First-principles data

Within TPSS, WTaSe3Te (space group P3m1, #156) (uniaxial strain ε = -1.6% along [11-20]) is found to have a density of states within about 0.2 eV of the Fermi energy of 0.692 states/eV per atom. Within LDA, the tungsten chromium telluride WCrTe4 (space group P-6m2, #187) (remark: doubtful: it includes the strain energy of another functional's geometry) is found to have a ΔEf of 0.0 eV/atom. TiCoNiSi6 (space group P3m1) (+2% uniaxial strain along [1-100]) was studied in AM05, where its calculated energy band gap equals 0.0 eV. Within PBEsol, CeMo2CSi2 (space group P4/mmm) (+1% biaxial strain in the (110) plane) is found to have a V/N of 16 Å³ per atom. Within PET-OMAD-S (machine-learned potential), the yttrium scandium indium nitride YSc4InN6 (space group Cm, #8) is found to have a B0 of 187 GPa. Within r²SCAN, ordered PtNi3Ge0.5Si3.5 (space group Pm, #6) (at p = 10 GPa) is found to have a calculated energy band gap of 0.0 eV. In2Ga2S2TeSe (space group P3) was studied in PBE+D3(BJ), where its energy per atom referenced to the P31m atomic arrangement equals -0.013 meV per atom. the molybdenum carbide MoC (space group P6_3/mmc, #194) was studied in revTPSS (remark: doubtful: the average over energy may be far from the value at the Fermi level itself, and can even change the other way), where its density of states within about 0.4 eV of the Fermi energy equals 0.355 states/eV per atom. Within MACE-MPA-0 (machine-learned potential), Li3Ag3NAs (space group P3m1) is found to have a V/N of 16 Å³ per atom. Within GFN1-xTB (tight binding), BP (space group P-6m2, #187) is found to have a V/N of 11 Å³ per atom. When BP (F-43m) is measured, the volume is 11.68 Å³/atom (diffraction). Within SevenNet-0+D3(BJ) (machine-learned potential), GaSBr (space group Pmmn, #59) (uniaxial strain ε = -3.6% along [010]) is found to have an E_strained − E_unstrained of 4.791 meV per atom and a uniaxial stress (+ tensile, − compressive) of -1.791 GPa. Within PET-MAD-S 1.6 (machine-learned potential), the lithium sodium chloride Li5NaCl6 (space group C2/m, #12) is found to have a ΔEf of -2.1 eV/atom. Within r²SCAN, LiCu2 intermetallic (space group I4/mmm, #139) (remark: doubtful: it includes the strain energy of another functional's geometry) is found to have a ΔEf of 0.1 eV/atom. HNiO2 (space group Cmcm, #63) was studied in r²SCAN, where its mass density equals 4.968 g/cc, its average distance from each atom to its closest neighbor equals 1.549 Å, its a-axis lattice constant equals 2.798 Å, its lattice parameter b equals 10.87 Å, its unit-cell edge length c equals 4.030 Å and its mean Ni-site bond distance (CN = 6) equals 1.938 Å. As measured, HNiO2 (β) has a density of 4.62 g/cm³ (powder, X-ray diffraction). Within PBEsol+D3(BJ), diamond-cubic Ge (space group Fd-3m) is found to have a Poisson's ratio (Voigt–Reuss–Hill average) of 0.217, a Vickers hardness predicted by an empirical model of 7.565 GPa, a polycrystalline longitudinal elastic wave velocity vl of 5.053 km/s, an isotropic aggregate VS of 3.036 km/s and a Debye temperature from elastic constants of 355.8 K. Experimentally, it has a Poisson's ratio of 0.28, a microindentation hardness of 7.644 GPa, a longitudinal speed of sound of 5.5 km/s (single crystal), a transverse speed of sound of 3.2 km/s (cubic) and a Debye temperature of 374 K (compiled low-temperature limit). ordered InTe0.5Se0.25S0.25 (space group P3m1, #156) was studied in PBE+D3(BJ), where its V/N equals 32 Å³ per atom. Within PBE, Hf5CN4 (space group R-3m, #166) (uniaxial strain ε = +1.5% along [1-100]) is found to have an a-axis lattice constant of 3.261 Å, a unit-cell edge length c of 39.24 Å, a mass density of 13.37 g/cc, an average distance from each atom to its closest neighbor of 2.268 Å, a minimum distance from N to its nearest neighbors of 2.263 Å and a longest N bond length in the first coordination shell of 2.340 Å. Within LDA, fluorite-type CoSi2 (uniaxial strain ε = +1% along [111]) is found to have a V/N of 12 Å³ per atom. When unstrained CoSi2 (Fm-3m) is measured, the volume is 12.87 Å³/atom (diffraction). Within PET-OMAD-S (machine-learned potential), the iridium nickel silicide IrNiSi2 (space group Pmn2_1, #31) (biaxial ε∥ = -1.5%, (001) plane) is found to have an E_strained − E_unstrained of 6.122 meV per atom and a mean biaxial stress (tension positive) of -5.081 GPa. Within revPBE+D3(BJ), TlAsI4 (space group Cmmm, #65) is found to have an electron band mass of 0.24 m0. tetragonal GeO2 was studied in PBEsol+U, where its directionally averaged hole effective mass (harmonic mean) equals 1.264 m0. FeBN2 (space group P-3m1, #164) (at p = 2 GPa) was studied in rev-vdW-DF2, where its relative volume change equals -4.134 %. the manganese nickel phosphide MnNi2P (space group Fm-3m, #225) was studied in PBEsol, where its mass density equals 7.676 g/cc, its average distance from each atom to its closest neighbor equals 2.426 Å, its a-axis lattice constant equals 5.603 Å and its mean P-site bond distance (CN = 8) equals 2.426 Å. Li2SbTaO6 (space group R3) was studied in PBE, where its calculated smallest valence-to-conduction band gap at the same k-point equals 3.151 eV.